Calculated properties

Q: What does LAK give for ordered In0.5Ga0.25Al0.25N (space group Aem2) (remark: doubtful: it includes the strain energy of another functional's geometry)?
A: The total-energy difference E − E(ordered I-4) is 8.865 meV atom⁻¹.

Q: What does DFT (PBE) give for chalcopyrite CuAlS2 (+4.5% uniaxial strain parallel to [100])?
A: The V/N is 19.1 Å³/atom.
When unstrained CuAlS2 (I-42d) is measured, the volume is 18.38 Å³/atom (diffraction).

Q: What does DFT (PBE) give for SnGe2N4 (space group Imma)?
A: The V/N is 11.4 Å³/atom.

Task: estimate the DFT (r2SCAN) result for HfTaN2 (space group P-6m2).
Answer: near-Fermi-level density of states (DOS, window half-width ≈ 0.2 eV) 0.328 states/eV per atom and average Fermi velocity 4.879 10⁵ m/s

Task: estimate the HSE06@PBE result for wurtzite Si0.5Ge0.5.
Answer: calculated lowest direct bandgap 0.965 eV

Task: estimate the PW91 result for MnSb (space group P6_3/mmc) (at p = 7.5 GPa).
Answer: near-Fermi-level density of states (DOS, window half-width ≈ 0.2 eV) 1.279 states/eV per atom, average Fermi velocity 2.296 10⁵ m/s, degree of spin polarisation around EF -59.24 % and maximum site-projected spin moment 2.044 μ_B
In experiments on MnSb (NiAs type, P63/mmc) at ambient pressure, the ordered moment is 3.3 μB (powder, for Mn, 293 K, magnetic form factor extrapolated to zero scattering vector, neutron diffraction).

Q: What does DFT (PBEsol) give for ordered W0.25Mo0.75 (space group P2/m)?
A: The bulk modulus K is 292 GPa.

Task: estimate the PBE+U result for Ba2CrO4 (space group Pnma).
Answer: ΔEf -2.77 eV atom⁻¹